{"compound": "In2PCl", "space_group": "P-6m2", "system": "at 1 GPa", "method": "rev-vdW-DF2", "volume [Å³/atom]": 32}
{"compound": "ordered In0.375Al0.625As", "space_group": "P3m1", "method": "r²SCAN", "volume [Å³/atom]": 25}
{"compound": "Pt2CuAl6", "space_group": "I4/mmm", "method": "EAM (force field)", "volume [Å³/atom]": 17}
{"compound": "chalcopyrite AgGaS2", "method": "LDA", "volume [Å³/atom]": 21, "observed": "volume = 21.15 Å³/atom (diffraction)"}
{"compound": "SrRuO3", "space_group": "I4/mcm", "system": "+2% uniaxial strain along [110]", "method": "PET-OMat-S (machine-learned potential)", "volume [Å³/atom]": 13, "observed": "unstrained SrRuO3 (Pnma): volume = 12.08 Å³/atom (diffraction)"}
{"compound": "ordered In0.125Ga0.625Al0.25N", "space_group": "Cm", "method": "GGA-PBE", "volume [Å³/atom]": 12}
{"compound": "ideal beta-cristobalite SiO2", "method": "WC", "volume [Å³/atom]": 17, "observed": "volume = 15.04 Å³/atom (diffraction)"}
{"compound": "rhombohedral Bi", "space_group": "R-3m", "method": "GGA-PBE", "volume [Å³/atom]": 37, "observed": "volume = 35.07 Å³/atom (78 K, diffraction)"}
{"compound": "NiAg2In", "space_group": "P3m1", "system": "at 4 GPa", "method": "GGA-PBEsol", "volume [Å³/atom]": 16}
{"compound": "FePd", "space_group": "R-3m", "method": "r²SCAN", "volume [Å³/atom]": 14}
{"compound": "Ni5Al3", "space_group": "Cmmm", "method": "EAM (force field)", "volume [Å³/atom]": 11}
{"compound": "YInH6O6", "space_group": "P-6", "method": "GGA-PBEsol", "volume [Å³/atom]": 8}